Simulation summary

Hg<sub>3</sub>CdRh<sub>2</sub> (Cmmm, #65) (under uniaxial strain of -1.5% in the [010] direction) was studied in SOGGA11, where its volume equals 18.5 A^3/atom.

TlY<sub>2</sub>CsSe<sub>4</sub> (P-6m2, #187) was studied in MS-B86bl, where its volume equals 31.7 A^3/atom.

Mg<sub>3</sub>BN<sub>3</sub> (P4/mmm, #123) was studied in OFR2, where its volume equals 10.6 A^3/atom. Measurements on Mg3BN3 (P63/mmc) find a volume of 12.46 Å³/atom (diffraction).

Bi<sub>2</sub>Au<sub>3</sub>Na<sub>2</sub>Cs (R-3m, #166) was studied in r2SCAN meta-GGA, where its volume equals 30.8 A^3/atom.

PtS (P4<sub>2</sub>/mmc, #131) (3 GPa) was studied in PET-OMat-S (machine-learned potential), where its volume equals 18.5 A^3/atom. As measured, PtS (P42/mmc) at ambient pressure has a volume of 18.36 Å³/atom (diffraction).

Within r2SCAN meta-GGA, AgHg2LuSe2S2 (Cm) is found to have a volume of 27.3 A^3/atom.

Within r2SCAN meta-GGA, Al<sub>3</sub>GaN<sub>4</sub> (Amm2, #38) (-1% equibiaxial strain in (001)) is found to have a volume of 10.6 A^3/atom.

Within DFT (PBEsol), Nb3W2Mo (P2/m) is found to have a volume of 16.4 A^3/atom.

Hg5S4Se (I4/mmm) was studied in DFT (PBEsol), where its volume equals 20.9 A^3/atom.

Zn<sub>2</sub>MgSeTe<sub>2</sub> (P3m1, #156) (under uniaxial strain of +1.2% in the [0001] direction) was studied in PET-OMAD-S (machine-learned potential), where its volume equals 27.8 A^3/atom.

Mn<sub>2</sub>MoSi (Fm-3m, #225) was studied in DFT (PBEsol), where its volume equals 11.7 A^3/atom.

SnGeSe<sub>4</sub> (C2/m, #12) (-1.5% equibiaxial strain in (100)) was studied in DFT-LDA, where its volume equals 22.9 A^3/atom.